| compound | symmetry | case | method | remark | result | observed |
|---|---|---|---|---|---|---|
| MnAu14Ge | Amm2 | neutral vacant Au site (Va(Au)) (site 6 of 7), 32-atom cell | PBEsol+DMFT | - | largest persistent d-electron local moment in the paramagnet 3.953 Bohr magnetons; max. d-shell μ_inst 4.036 Bohr magnetons | - |
| Ti3Ir | Fm-3m | neutral interstitial B (B(i)), 32-atom cell, Ir-rich | mBEEF | doubtful: it includes the strain energy of another functional's geometry | E_f 0.39 eV | - |
| TiSe2 (001) | Fd-3m | 10.0 Å film | DFT (r2SCAN) | - | surface energy σ 0.39 J m⁻² | - |
| Nb4Mn6SiGe | P-3m1 | - | DFT (r2SCAN) | - | V/N 13.8 Å3/atom | - |
| Pd5Ni7 | - | thin (100)-oriented layer, about 12 Å thick ({10-12} on the underlying hexagonal axes) | DFT (r2SCAN) | - | DOS near E_F (about ±0.2 eV) 0.861 states/eV per atom; spin polarization around the Fermi energy -69.89 %; maximum atom-resolved spin moment 1.103 Bohr magnetons | - |
| MgPt3O6 | Cmmm | substitutional Na on the Mg site (Na(Mg)), 1 in 6 | DFT (r2SCAN) | - | energy of substitution 2.49 eV | - |
| FePt3 | P4/mmm | substitutional Co on the Pt site (Co(Pt)) (site 2 of 2), 1 in 24 | HSE12 | - | DOS near E_F (about ±0.4 eV) 0.345 states/eV per atom; spin polarization around the Fermi energy -5.08 %; maximum atom-resolved spin moment 4.020 Bohr magnetons | - |
| BaPd4B | Pnma | - | DFT (r2SCAN) | - | V/N 17.4 Å3/atom | - |
| Ir3RhIn4 | I4/mmm | (100) surface, 6.9 Å film | hybrid DFT (HSE06) | - | calculated energy band gap 0.00 eV | - |
| Sc6WSb2 | P31m | neutral vacant Sb site (Va(Sb)), 27-atom cell, from the pure elements | DFT-PBEsol | - | E_f 3.74 eV | - |
| Ti4Nb2Mo (001) | P-1 | 6.0 Å film | DFT-PBEsol | - | surface energy σ 2.32 J m⁻² | - |
| Ag4Mn3Te8 | R-3m | substitutional Bi on the Mn site (Bi(Mn)), 1 in 6 | DFT (r2SCAN) | - | a-axis lattice constant 8.290 Å; cell parameter along the c axis 21.21 Å; doped-site bond distance d_avg, averaged over the 6 nearest neighbours 3.080 Å; relative change in volume per atom 4.144 % | - |
| ordered Sn0.4Si0.6 | I-4m2 | neutral vacant Si site (Va(Si)) (site 3 of 3), 30-atom cell, Si-rich | DFT-PBEsol | - | E_f 1.46 eV | - |
| Ta4NbW5 | P4/mmm | - | r2SCAN+SOC | - | DOS near E_F (about ±0.4 eV) 0.749 states/eV per atom | - |
| Sr3Cr2O8 | C2 | - | DFT-PBEsol | - | V/N 13.6 Å3/atom | Sr3Cr2O8 (R-3m): volume = 13.89 Å³/atom (diffraction) |
| rhombohedral Ni3C | - | substitutional Cl on the C site (Cl(C)), 25% Cl | DFT (r2SCAN) | - | a-axis lattice constant 4.701 Å; cell parameter along the c axis 12.96 Å; doped-site bond distance d_avg, averaged over the 6 nearest neighbours 2.159 Å; relative change in volume per atom 7.831 % | - |